## MgPbN₂ (R3̄m)
DFT (PBEsol) results
cell volume per atom: 12.4 Å³/atom

## ScB₂N₃ (P3m1)
rev-vdW-DF2 results
heat of formation: -0.73 eV atom⁻¹

## Te (Pm3̄m)
r²SCAN+rVV10 results
compression modulus: 57 GPa
lab value: Te (P3121): bulk modulus = 23 GPa (298 K)

## Sc2PbSnO6 (R3), +6.75% shear strain between [1-100] and [11-20]
DFT (PBEsol) results
avg. NN distance r_NN: 2.087 Å
shortest Sc–neighbor distance in the first coordination shell: 2.019 Å
longest Sc bond length in the first coordination shell: 2.283 Å

## Sr₂RuNbO₆ (I4/m)
PBEsol+D3(BJ)-ATM results
heat of formation: -2.57 eV atom⁻¹

## Pb₂HfSnO₆ (R3m)
r2SCAN meta-GGA results
theoretical energy gap: 3.46 eV

## HfZrGe₄Si₂O₁₆ (C2/m), (001) biaxial strain, ε_∥ = -2.25%, ε_⊥ = 0
PET-MAD-S 1.6 (machine-learned potential) results
strain energy: 18.78 meV per atom
mean in-plane stress σ_∥ (positive = tensile): -14.24 GPa

## full-Heusler TiFe₂Sn, (001) biaxial strain, ε = +0.5%
DFT (PBEsol) results
remark: doubtful
electronic DOS in a window of about ±0.2 eV centered on the Fermi energy: 0.142 states/eV per atom

## LuIn3 (Pm-3m)
PET-OMAD-S (machine-learned potential) results
cell volume per atom: 23.2 Å³/atom
lab value: volume = 23.59 Å³/atom (diffraction)

## MgZnO2 (Cm), +2% uniaxial strain along [100]
rigid-ion Morse (force field) results
strain energy: 1.329 meV per atom
longitudinal stress in uniaxial tension (+) or compression (−): 1.814 GPa

## KInOSe (Pmm2), -1.2% uniaxial strain along [100]
DFT (PBEsol) results
a: 3.541 Å
lattice constant b: 4.175 Å
c: 6.866 Å
volumetric mass density: 4.072 g cm⁻³
avg. NN distance r_NN: 2.352 Å
shortest In–neighbor distance in the first coordination shell: 2.118 Å

## TaCoNiSi2 (I-4m2), on the lattice of HfCoNiSi2
DFT (PBEsol) results
avg. NN distance r_NN: 2.356 Å
average distance from the Ta site to its 16 nearest neighbors: 2.940 Å

## Fe₂Ni (Cmme)
r2SCAN meta-GGA results
heat of formation: -0.01 eV atom⁻¹

## LiAsO₃ (R3̄c)
mBJ results
CBM effective mass: 0.62 m0

## half-Heusler LuNiBi
PET-OMat-S+D3(BJ) (machine-learned potential) results
cell volume per atom: 21.0 Å³/atom

## demicheleite-(I) (BiSI) (Pnma), +3% uniaxial strain along [010], other dimensions held
PBE+D3(BJ) results
lowest zone-center optical phonon frequency (negative if imaginary): 24.76 cm-1
mean electronic dielectric constant ε_∞: 10.07
polarization-averaged long-wavelength refractive index: 3.173

## Au₃Cu (Pm3̄m), (001) biaxial strain, ε = +1.5%
DFT (PBE) results
cell volume per atom: 16.7 Å³/atom
lab value: unstrained Au3Cu (Pm-3m): volume = 15.76 Å³/atom (diffraction)

## FeNiO₂ (C2/m)
DFT (PBE) results
a: 5.359 Å
lattice constant b: 2.905 Å
volumetric mass density: 6.341 g cm⁻³
cell angle beta (conventional cell): 107.1 °
longest O bond length in the first coordination shell: 2.156 Å

## YBr3 (C2/m)
MACE-MPA-0+D3(BJ) (machine-learned potential) results
cell volume per atom: 34.6 Å³/atom

## Ag₂S (Cmcm), (001) biaxial strain, ε_∥ = -1.5%, ε_⊥ = 0
DFT (PBEsol) results
strain energy: 5.155 meV per atom
mean in-plane stress σ_∥ (positive = tensile): -2.650 GPa

## InGaTe₂, 2D sheet
HSEsol results
valence band maximum below the vacuum level: 5.85 eV

## RbLiGe₂ (Imm2)
DFT (PBEsol) results
cell volume per atom: 39.1 Å³/atom

## ZrVSi₂ (R3̄m), in the unit cell of ZrTaSi₂
DFT (PBE) results
resistivity–mean free path product in the basal plane: 16.21 10⁻¹⁶ Ω m²
product of resistivity and electron mean free path along the c direction: 14.24 10⁻¹⁶ Ω m²

## MoSSe (P3̄m1), (0001) biaxial strain, ε = -4.5%
DFT-LDA results
lowest zone-center optical phonon frequency (negative if imaginary): 33.81 cm-1

## Ga5AlP6 (R3)
DFT-LDA results
theoretical minimum vertical band gap: 1.239 eV

## PtCo₃Ge₂Si₂ (Pm)
MS2 results
electronic DOS in a window of about ±0.2 eV centered on the Fermi energy: 0.313 states/eV per atom

## γ′-Fe₃PdN, in the unit cell of Fe₃NiN
DFT (PBE) results
theoretical energy gap: 0.00 eV

## LaGdO₂Se (P3m1), in the unit cell of LaGdO₂S
HSE06 hybrid DFT results
largest local spin magnetic moment μ_spin: 6.853 Bohr magnetons

## Cs₂KInI₆ (Fm3̄m), (001) biaxial strain, ε = -2.4%
DFT (PBE) results
strain energy: 6.830 meV per atom
mean in-plane stress σ_∥ (positive = tensile): -1.008 GPa

## galena (PbS) (Fm-3m)
DFT-LDA results
compression modulus: 64 GPa
lab value: bulk modulus = 52 GPa

## scheelite-type HfGeO₄
DFT (PBEsol) results
lowest zone-center optical phonon frequency (negative if imaginary): 139.9 cm-1

## TiMoN₂ (P3̄m1), under 10 GPa pressure
MACE-MPA-0 (machine-learned potential) results
remark: without LO-TO splitting
highest-frequency Γ mode without LO–TO splitting: 580 cm-1